According to GGA-PBEsol, tetragonal Al2Co3Sc3Te in P4/nmm has a cell volume per atom of 16.7 Å³/atom. At the r²SCAN level, tetragonal W3Pd2MgBa6O18 in I4/mmm shows a cell volume per atom of 14.0 Å³/atom. According to r²SCAN, Li6HgSi3Te2S8 in C2 has a cell volume per atom of 21.8 Å³/atom. According to r2SCAN+rVV10, rhombohedral In5KSb5 in R-3m has a cell volume per atom of 36.9 Å³/atom. At the r²SCAN level, monoclinic KTh2P3O12 in C2/c shows a cell volume per atom of 13.5 Å³/atom. In the lab, it shows a volume of 13.34 Å³/atom (diffraction). According to r²SCAN, orthorhombic TaTi3KSi6As2 in Amm2 has a cell volume per atom of 17.0 Å³/atom. At the r²SCAN level, hexagonal Zn5Sr in P6/mmm shows a cell volume per atom of 18.2 Å³/atom. Measurements on Zn5Sr (Pnma) find a volume of 19.59 Å³/atom (diffraction). At the r2SCAN+rVV10 level, monoclinic OsAlNF6 in C2/m shows a cell volume per atom of 14.8 Å³/atom. At the r2SCAN+rVV10 level, monoclinic Bi35In35CdO in Pm shows a cell volume per atom of 30.3 Å³/atom. According to r2SCAN+rVV10, orthorhombic SnAg2Te2Se in Cmc21 has a cell volume per atom of 31.1 Å³/atom. According to r²SCAN, Mn3Co4Al in I4/mmm has a cell volume per atom of 11.4 Å³/atom. At the r²SCAN level, tetragonal ThAsS in P4/nmm shows a cell volume per atom of 22.6 Å³/atom.